Calculated properties

DFT-PBE predicts that breithauptite (nickel antimonide) (compare: elements) has a volume in PBE of 17.65 Å³ per atom and a formation energy in PBE of -0.259 eV per atom. Measurements on it find a volume of 17.22 Å³/atom (diffraction) and a formation enthalpy of -20 kcal/mol (298 K).